{"compound": "NbSe2Br2", "space_group": "C2/m", "system": "(001) in-plane biaxial strain of +3.6%", "method": "PBE+D3(BJ)", "calculated band-gap energy [eV]": 0.55}
{"compound": "W3MoSe8", "space_group": "Pmm2", "system": "under uniaxial strain of +1.6% in the [100] direction, other dimensions fixed", "method": "HSE06@PBE", "calculated band-gap energy [eV]": 1.34}
{"compound": "ScLuAl2O6", "space_group": "P21/c", "system": "at 9 GPa", "method": "DFT (PBEsol)", "calculated band-gap energy [eV]": 2.99}
{"compound": "In2GaAlN4", "space_group": "Cm", "system": "+1% uniaxial deformation along [100]", "method": "DFT (PBE)", "calculated band-gap energy [eV]": 0.70}
{"compound": "Cu2AgSn", "space_group": "Fm-3m", "system": "+2.25% biaxial strain in the (001) plane, other dimensions held", "method": "DFT (r2SCAN)", "calculated band-gap energy [eV]": 0.00}
{"compound": "Ru2Sn3", "space_group": "P-4c2", "method": "DFT (r2SCAN)", "calculated band-gap energy [eV]": 0.00}
{"compound": "ZrSi5N8", "space_group": "R-3m", "method": "HSE06@PBE", "calculated band-gap energy [eV]": 3.06}
{"compound": "Pb3HgSnS5", "space_group": "I4mm", "method": "HSEsol", "calculated band-gap energy [eV]": 0.00}
{"compound": "Ca4ZnO5", "space_group": "I4/mmm", "system": "-1.5% uniaxial deformation along [001]", "method": "DFT (PBE)", "calculated band-gap energy [eV]": 2.54}
{"compound": "In2Al2PBi3", "space_group": "Pmm2", "system": "+1.5% shear, axes [001] and [100]", "method": "PBE0", "calculated band-gap energy [eV]": 0.00}
{"compound": "MgZnSn2O6", "space_group": "R3", "system": "on the lattice of CdZnSn2O6", "method": "hybrid DFT (HSE06)", "calculated band-gap energy [eV]": 3.20}
{"compound": "B1 RbH", "system": "(001) in-plane biaxial strain of +1.5%", "observed": "unstrained RbH (Fm-3m): band gap = 4.91 eV (powder, optical transmission)", "method": "HSE06@PBE", "calculated band-gap energy [eV]": 3.83}